Simulation summary

1. VWIr₄ (space group P2/c, monoclinic), 2 + 2 superlattice: r2SCAN meta-GGA avg. distance from W to its 12 NNs 2.721 Å, avg. distance from V to its 12 NNs 2.706 Å
2. zinc-blende ZnSe (space group F-43m, cubic): Stillinger-Weber (force field) polycrystalline longitudinal elastic wave velocity vl 4.324 km s⁻¹, polycrystalline transverse sound velocity 2.261 km s⁻¹, Debye temperature from elastic constants 265.7 K [experiment: longitudinal speed of sound = 4.58 km/s, transverse speed of sound = 2.46 km/s, Debye temperature = 276 K (calorimetric, T→0 limit from published cryogenic heat capacities)]